* 1T-ZrSe2: HSE06+D3 lattice constant a 3.722 Å, lattice constant c 5.940 Å; vs measured: a = 3.79, c = 6.18 Å (CdI2 type)
* rhombohedral AsI3 (R-3, rhombohedral): revPBE (remark: it relaxed far from the starting structure) lattice constant a 9.067 Å, lattice constant c 31.995 Å; vs measured: a = 7.187, c = 21.39 Å (BiI3 type, rhombohedral, hexagonal axes)
* orthorhombic CsTbCdSe3 (Cmcm, orthorhombic): rev-vdW-DF2 lattice constant a 4.260 Å, lattice constant b 15.843 Å, lattice constant c 11.083 Å; vs measured: a = 4.261, b = 15.832, c = 11.11 Å (153 K, diffraction, on the paper's own axes)
* AuCl3 (P21/c): GGA-PBEsol lattice constant a 6.508 Å, lattice constant b 11.126 Å, lattice constant c 6.778 Å, cell angle β 116.01 degrees; vs measured: a = 6.57, b = 11.04, c = 6.44 Å (X-ray cell quoted from Acta Cryst. 11, on the paper's own axes)
* B2 MgAg (Pm-3m): HSEsol lattice constant a 3.292 Å; vs measured: a = 3.31 Å (β', powder, 295 K, slightly Ag-rich, 17.34 wt% Mg, X-ray diffraction)
* matlockite-type PbBrF: PBE+D3 lattice constant a 4.189 Å, lattice constant c 7.615 Å; vs measured: a = 4.188, c = 7.605 Å (tetragonal)
* cubic pyrochlore AgSbO3: vdW-DF-cx lattice constant a 10.320 Å; vs measured: a = 10.32 Å (pyrochlore type, X-ray powder diffraction)
* orthorhombic Ag2CrO4 (Pnma, orthorhombic): vdW-DF-cx lattice constant a 9.915 Å, lattice constant b 6.907 Å, lattice constant c 5.508 Å; vs measured: a = 10.063, b = 7.029, c = 5.54 Å (on the paper's own axes)
* C15 TaV2: PBE0 lattice constant a 7.076 Å; vs measured: a = 7.16 Å (MgCu2 type, neutron diffraction)
* PrScO3 (Pnma): optB88-vdW lattice constant a 5.827 Å, lattice constant b 8.063 Å, lattice constant c 5.626 Å; vs measured: a = 5.78, b = 8.025, c = 5.608 Å (diffraction, on the paper's own axes)
* Tl2BiP2S7 (C2/c): optB86b-vdW lattice constant a 23.084 Å, lattice constant b 6.698 Å, lattice constant c 18.432 Å, cell angle β 121.08 degrees
* tetragonal Ba9SrTi10O30 (P4, tetragonal): r2SCAN+D4 lattice constant a 8.855 Å, lattice constant c 8.142 Å
* tetragonal LaB4 (P4/mbm, tetragonal): r2SCANh lattice constant a 7.314 Å, lattice constant c 4.185 Å; vs measured: a = 7.323, c = 4.181 Å (tetragonal)
* orthorhombic CaTa2O6 (Pnma, orthorhombic): r2SCAN0 lattice constant a 11.039 Å, lattice constant b 7.471 Å, lattice constant c 5.348 Å; vs measured: a = 11.068, b = 7.505, c = 5.378 Å (diffraction, on the paper's own axes)
* rock-salt LaS (Fm-3m, cubic): r²SCAN lattice constant a 5.895 Å; vs measured: a = 5.84 Å (rock-salt)
* CaC2-type BaC2: MS2 lattice constant a 4.360 Å, lattice constant c 7.224 Å; vs measured: a = 4.4, c = 7.04 Å (CaC2 type)